Simulation summary

Q: What does r²SCANh give for BaLiSb [P63/mmc]?
A: The volume is 32.1 Å3/atom.
When BaLiSb (P63/mmc) is measured, the volume is 31.22 Å³/atom (293 K, diffraction).